DFT results

Crystal  Symmetry  Case  Method  Remark  Result  experiment
2H-SiC  P63mc  -  PET-MAD-S 1.6 (machine-learned potential)  -  formation energy from the elements -0.3 eV per atom  SiC (F-43m): formation enthalpy = -73.1 kJ/mol (give or take 0.033, at 298 K)
H2Al2SO3  -  neutral S vacancy in a sheet, 32-atom cell  DFT (PBEsol)  -  thickness between the outermost atoms 5.731 Å; average displacement of first-nearest-neighbor atoms away from the defect site -1.411 Å; largest displacement magnitude among host-lattice atoms 1.588 Å  -
orthorhombic In₃Ga₂As₄Sb  Imm2  -  DFT (PBE)  without LO-TO splitting  maximum zone-center phonon frequency (no LO-TO splitting) 236 cm^-1  -
rhombohedral ordered Sn₀.₂₅Ge₀.₇₅I₂  R-3m  -  PBE0@PBE  -  computed smallest direct gap 3.091 eV  -
WC-type VN  P-6m2  (11-20) surface, 8.1 Å film  DFT-LDA  -  WF 4.5 eV  VN (Fm-3m): work function = 3.56 eV
hexagonal ordered Ta₀.₅Nb₀.₅P  P-6m2  -  DFT (r2SCAN)  doubtful  N(E) within ~0.2 eV of EF 0.154 states/eV per atom  -
trigonal YSc₂N₃  P-3m1  (10-10)-oriented surface, 8.5 Å film  DFT (PBE)  -  surface energy per unit area 2.8 J/m^2  -
LiGdSe2  R-3m  (11-20) surface, 8.1 Å film  DFT (PBEsol)  -  valence band maximum below the vacuum level 4.8 eV  -
RhIr3O8  Cmmm  -  DFT (PBEsol)  -  lattice parameter a 6.328 Å; cell parameter along the b axis 6.351 Å; c-axis lattice parameter 6.286 Å  -
trigonal Cu₆In₃ScGa₂O₁₂  P-31m  -  DFT (PBEsol)  -  formation energy from the elements -1.4 eV per atom  -
orthorhombic Zr₂TiC₃  Immm  (001)-oriented surface, 4.9 Å film  DFT (PBE)  -  WF 3.3 eV  -
rhombohedral TaNb₂N₃  R32  neutral Nb monovacancy (VNb), under -1% of biaxial strain in the (0001) plane, 24-atom cell  mBJ  -  total spin moment ms of the cell 1.004 Bohr magnetons; largest single-site spin moment (m_max) 0.173 Bohr magnetons  -